crystal & symmetry & case & method & remark & highest-frequency Γ mode without LO–TO splitting [1/cm] & experiment \\
\hline
orthorhombic ZrSn2SiO8 & No. 35 & - & DFT-PBEsol & without LO-TO splitting & 795 & - \\
cubic MgYPdAg & No. 216 & - & SevenNet-l3i5 (machine-learned potential) & without LO-TO splitting & 189 & - \\
Al6NP5 & Pmm2 & - & DFT-PBEsol & without LO-TO splitting & 639 & - \\
monoclinic C2H3AgClN & No. 11 & at a pressure of 1.5 GPa & rVV10 & without LO-TO splitting & 3029 & - \\
orthorhombic BaCaHgF6 & No. 44 & - & SevenNet-l3i5 (machine-learned potential) & without LO-TO splitting & 354 & - \\
orthorhombic Ag2CdGeS2Te2 & No. 42 & - & DFT (LDA) & without LO-TO splitting & 315 & - \\
HfCu4Zn & F-43m & - & DFT-PBEsol & without LO-TO splitting & 362 & - \\
In4SSeTe4 & Pm & on the lattice of Sb4SSeTe4 & r2SCAN+D3(BJ) & without LO-TO splitting & 252 & - \\
2H-WSe2 & P63/mmc & +1.2% shear strain between [11-20] and [1-100] & r2SCAN+D3(BJ) & without LO-TO splitting & 311 & unstrained WSe2 (P63/mmc): highest zone-centre phonon = 310 cm⁻¹ (resonant Raman scattering) \\
monoclinic Cu2CdSiS2Te2 & No. 5 & uniaxially strained by -1% along [001] & DFT-r2SCAN & without LO-TO splitting & 465 & - \\
La2Ag2Al & Immm & on the lattice of Ca2Ag2Al & DFT-r2SCAN & without LO-TO splitting & 280 & - \\
orthorhombic IrPt2Ni & No. 47 & - & DFT-HSE06 & doubtful; without LO-TO splitting & 209 & - \\
tetragonal Ta2NbRh & No. 123 & - & PET-OMat-S (machine-learned potential) & without LO-TO splitting & 228 & - \\
Pb4SSe3 & P4/mmm & - & DFT-HSE06 & without LO-TO splitting & 176 & - \\
tetragonal BaSrCa2Pt & No. 123 & - & DFT-PBEsol & without LO-TO splitting & 194 & - \\
AuZn5 & P-62m & at 2.5 GPa & DFT-PBEsol & without LO-TO splitting & 216 & - \\